{"formula": "face-centered cubic Tl", "xc": "rev-vdW-DF2", "mean density of states in a window of roughly ±0.2 eV centred on EF [states/eV per atom]": 0.632, "average electron speed at the Fermi level [10⁵ m/s]": 10.43}
{"formula": "Al4CuAg", "sg": "P4/mmm", "xc": "DFT (PBEsol)", "mean density of states in a window of roughly ±0.2 eV centred on EF [states/eV per atom]": 0.291}
{"formula": "Ta", "sg": "Im-3m", "xc": "DFT (PBE)", "mean density of states in a window of roughly ±0.2 eV centred on EF [states/eV per atom]": 1.351, "average electron speed at the Fermi level [10⁵ m/s]": 5.885, "isotropically averaged Drude plasma energy [eV]": 8.733, "ρ0λ averaged over transport directions [10⁻¹⁶ Ω m²]": 4.284, "expt.": "plasma energy 7.2 eV (295 K, Drude fit)"}
{"formula": "GaPd2", "sg": "P-62m", "xc": "DFT (PBE)", "mean density of states in a window of roughly ±0.2 eV centred on EF [states/eV per atom]": 0.464}
{"formula": "rutile VO2", "sg": "P42/mnm", "case": "+2.4% biaxial strain in the (110) plane", "xc": "SCAN", "mean density of states in a window of roughly ±0.2 eV centred on EF [states/eV per atom]": 0.452, "spin polarization around the Fermi energy [%]": 100, "highest spin magnetic moment among all atomic sites [μ_B]": 1.182}
{"formula": "RePtTe4", "sg": "P2/m", "xc": "DFT (PBEsol)", "mean density of states in a window of roughly ±0.2 eV centred on EF [states/eV per atom]": 0.669, "spin polarization around the Fermi energy [%]": 9.92, "highest spin magnetic moment among all atomic sites [μ_B]": 0.499}
{"formula": "SnPtSe4", "sg": "C2/m", "case": "-2.4% biaxial strain in the (100) plane", "xc": "DFT-LDA", "mean density of states in a window of roughly ±0.2 eV centred on EF [states/eV per atom]": 0.079}
{"formula": "InS", "sg": "Fm-3m", "xc": "PBE+D3", "mean density of states in a window of roughly ±0.2 eV centred on EF [states/eV per atom]": 0.495, "average electron speed at the Fermi level [10⁵ m/s]": 7.696, "VRH shear modulus G [GPa]": 15.34, "VRH-averaged elastic modulus E [GPa]": 42.44, "single-crystal elastic constant C11 [GPa]": 79.17, "single-crystal elastic constant C12 [GPa]": 51.45}